Simulation summary

## LuScAl2O6 [P4/mmm], at 2.5 GPa
MACE-MPA-0 (machine-learned potential) results
volume: 9.6 Å3/atom

## SnZr2HfS8 [I-4]
DFT (PBEsol) results
volume: 20.3 Å3/atom

## CrWO6 [Pmm2]
PET-MAD-S 1.6 (machine-learned potential) results
remark: doubtful: it relaxed to a cell whose proportions differ from the given one's by over 8%
volume: 14.0 Å3/atom

## defect chalcopyrite HgGa2S4 [I-4]
DFT-LDA results
volume: 21.4 Å3/atom
experimental value: volume = 22.21 Å³/atom (diffraction)

## Ge5S2Se3 [C2/m]
r2SCAN meta-GGA results
volume: 21.1 Å3/atom

## Co2GdSi2 [I4/mmm], +1.2% uniaxial strain along [001]
MACE-MPA-0 (machine-learned potential) results
volume: 15.0 Å3/atom

## Ni2CoPtAl4 [P4/mmm]
DFT (PBEsol) results
volume: 12.3 Å3/atom

## InCuO2 [R3m]
DFT (PBEsol) results
volume: 13.5 Å3/atom
experimental value: InCuO2 (R-3m): volume = 13.60 Å³/atom (diffraction)

## NiCo5Fe6 [Pmmm]
DFT (PBE) results
volume: 11.5 Å3/atom

## MnLiPO4 [Pnma]
PET-OMat-S (machine-learned potential) results
remark: not the ground state
volume: 11.2 Å3/atom
experimental value: volume = 10.81 Å³/atom (diffraction)

## Zn2NiMnTe4 [Pmm2], -2% biaxial strain in the (001) plane
PET-OMat-S (machine-learned potential) results
volume: 27.8 Å3/atom

## Al2Co2Y2O9 [Pbam]
PBE+U results
volume: 12.3 Å3/atom

## Co2InLiO4 [C2/m]
RPBE results
volume: 10.6 Å3/atom

## PtMn3N [R-3m], +1% biaxial strain in the (10-10) plane
PET-OMat-S (machine-learned potential) results
volume: 12.7 Å3/atom
experimental value: unstrained PtMn3N (Pm-3m): volume = 12.53 Å³/atom (diffraction)

## Ag3BO3 [R32], -1.2% uniaxial strain along [0001]
DFT (PBEsol) results
volume: 12.7 Å3/atom
experimental value: unstrained Ag3BO3 (R32): volume = 13.59 Å³/atom (diffraction)

## TiHfPb2O6 [Pmm2], +2.4% biaxial strain in the (001) plane
DFT (PBEsol) results
volume: 13.7 Å3/atom

## Pb2InVO6 [Pmm2], +2% biaxial strain in the (001) plane
DFT-LDA results
volume: 14.1 Å3/atom

## pyrite-type CdSe2 [Pa-3]
DFT (PBEsol) results
volume: 24.1 Å3/atom

## Ge3Si [P3m1]
PET-OMAD-S (machine-learned potential) results
volume: 22.0 Å3/atom

## NbTiLaKO6 [F-43m]
SevenNet-0 (machine-learned potential) results
volume: 12.8 Å3/atom

## KCl, at 8 GPa
r2SCAN meta-GGA results
volume: 24.7 Å3/atom
experimental value: KCl (Fm-3m) at ambient pressure: volume = 30.94 Å³/atom (diffraction)

## VNb2Hf2C5 [R3m]
DFT (PBEsol) results
volume: 11.0 Å3/atom

## Al3InB2N6 [P3m1]
DFT (PBE) results
volume: 9.9 Å3/atom

## Sn2Pd2TaSc [R3m]
DFT (PBE) results
volume: 20.9 Å3/atom

## hcp Os
r2SCAN meta-GGA results
volume: 14.0 Å3/atom
experimental value: volume = 13.99 Å³/atom (diffraction)

## CrZnHgO4 [P4322]
PBE+U results
volume: 12.4 Å3/atom

## Zn4MgS5 [R3m]
r2SCAN meta-GGA results
volume: 20.2 Å3/atom

## B2NAs [P3m1]
DFT (PBE) results
volume: 9.9 Å3/atom

## AlN, +2.4% uniaxial strain along [11-20]
WC results
volume: 10.7 Å3/atom
experimental value: unstrained AlN (P63mc): volume = 10.43 Å³/atom (diffraction)

## WTeSO9 [P3m1]
PET-MAD-S 1.6 (machine-learned potential) results
volume: 11.8 Å3/atom

## NiPdGe2 [Pmn21], +1.5% biaxial strain in the (001) plane
SevenNet-l3i5 (machine-learned potential) results
volume: 15.2 Å3/atom

## beta-PbF2
PET-MAD-S 1.6 (machine-learned potential) results
volume: 17.4 Å3/atom
experimental value: volume = 17.46 Å³/atom (diffraction)